DFT results

## Cs3LaLu2S6 [Cm, No. 8]
LDA results
remark: doubtful
mean electron effective mass: 0.51 m_e

## CsRbCa2Bi2 [P4mm, No. 99]
MACE-MPA-0 (machine-learned potential) results
remark: without LO-TO splitting
highest zone-center phonon frequency: 159 cm-1

## Al2SSe2 [Imm2, No. 44]
PET-MAD-S 1.6+D3(BJ) (machine-learned potential) results
shear modulus (Hill average): 23.72 GPa
Young's modulus (Hill average): 58.55 GPa
Poisson's ratio (Hill average): 0.234
longitudinal speed of sound in a polycrystal: 4.468 km/s
transverse speed of sound in a polycrystal: 2.632 km/s
elastic Debye temperature: 302.5 K

## Sr2Au3Si [Pmm2]
LAK results
remark: doubtful: it includes the strain energy of another functional's geometry
formation energy: -0.7 eV/atom

## zinc blende cadmium sulfide [F-43m, No. 216]
HSE results
calculated band gap: 1.9 eV
observed: band gap 2.42 eV (sphalerite, 298 K)

## HfInS [P4/nmm, No. 129]
PET-OMAD-S (machine-learned potential) results
remark: without LO-TO splitting
highest zone-center phonon frequency: 284 cm-1

## BaSrCaFeO5 [Imm2, No. 44], external pressure of 2 GPa
PBEsol+DMFT results
calculated band gap: 0.0 eV

## PbMgC2O6 [R-3, No. 148]
BLYP results
calculated smallest direct gap: 4.230 eV

## Zr2InN MAX phase, (11-20) plane strained biaxially by +1%
r²SCAN results
density of states within about 0.2 eV of the Fermi level: 0.410 states/eV per atom
energy relative to the unstrained cell: 3.127 meV/atom
mean in-plane stress, positive in tension: 2.767 GPa

## K3WO3F3 [R3]
r²SCAN+D3(BJ) results
static dielectric constant: 7

## IrWO4 [I41md, No. 109]
MACE-MPA-0 (machine-learned potential) results
bulk modulus: 233 GPa

## SrHfV2O8 [C2/m, No. 12]
HSE results
mean distance from V to its 4 nearest neighbours: 1.700 Å

## Pb3ZnSTe3 [R3m, No. 160]
r²SCAN results
remark: without LO-TO splitting
highest zone-center phonon frequency: 193 cm-1

## corundum-type vanadium sesquioxide [R-3c, No. 167]
PET-OMat-S (machine-learned potential) results
remark: doubtful: the result may have an error that comes from the set-up or the analysis
highest zone-centre vibration of the computed cell: 657.1 cm⁻¹

## indium arsenate [I41/a, No. 88], at the lattice parameters of BiAsO4
GGA-PBEsol results
calculated smallest direct gap: 0.387 eV

## VAg [Pmma, No. 51]
HSE results
calculated band gap: 0.0 eV

## Sr3PbSe4 [P4/mmm]
r²SCAN results
remark: without LO-TO splitting
highest zone-center phonon frequency: 159 cm-1

## HgPbS2 [Cm, No. 8]
PET-OMat-S (machine-learned potential) results
remark: without LO-TO splitting
highest zone-center phonon frequency: 256 cm-1

## La3N2 [R-3m, No. 166]
LDA (VWN) results
density of states within about 0.2 eV of the Fermi level: 0.733 states/eV per atom

## Zr3Se4Te2 [P-3m1, No. 164]
rev-vdW-DF2 results
volume: 28 Å³/atom

## Zr2Te3SeCl4 [Cm, No. 8], shear strain of +1.5% between the [100] and [010] directions
HSE results
calculated smallest direct gap: 1.778 eV
energy relative to the unstrained cell: 0.598 meV/atom
shear stress: 0.337 GPa

## scandium(III) selenide [Pnma, No. 62]
GGA-PBEsol results
remark: without LO-TO splitting
highest zone-center phonon frequency: 278 cm-1

## B20 rhodium silicide
GGA-PBEsol results
remark: without LO-TO splitting
highest zone-center phonon frequency: 365 cm-1

## MgLaPd2Ga [I-4m2, No. 119]
HSE results
formation energy: -0.8 eV/atom

## Ba2NiHg [R3m]
HSE results
volume: 39 Å³/atom

## high-cristobalite aluminum phosphate
GGA-PBEsol results
volume: 18 Å³/atom
observed: AlPO4 (P3121): volume 12.86 Å³/atom (diffraction)

## Pt4Se3S5 [P3m1, No. 156]
optB88-vdW results
volume: 20 Å³/atom

## CaMg [Pm-3m, No. 221]
HSE results
volume: 32 Å³/atom

## chalcopyrite copper indium sulfide [I-42d, No. 122], biaxially strained by +3% in the (001) plane, cell otherwise fixed
GGA-PBEsol results
energy relative to the unstrained cell: 17.47 meV/atom
mean in-plane stress, positive in tension: 4.209 GPa

## WMoSiGe3 [Cm], +0.5% uniaxial strain along [100]
GGA-PBEsol results
remark: without LO-TO splitting
highest zone-center phonon frequency: 346 cm-1

## BaLaTeS [C2/m, No. 12]
HSE results
longitudinal speed of sound in a polycrystal: 3.978 km/s
transverse speed of sound in a polycrystal: 2.254 km/s
elastic Debye temperature: 233.2 K

## Zn2Sn2GeO8 [C2, No. 5]
r²SCAN results
static dielectric constant: 12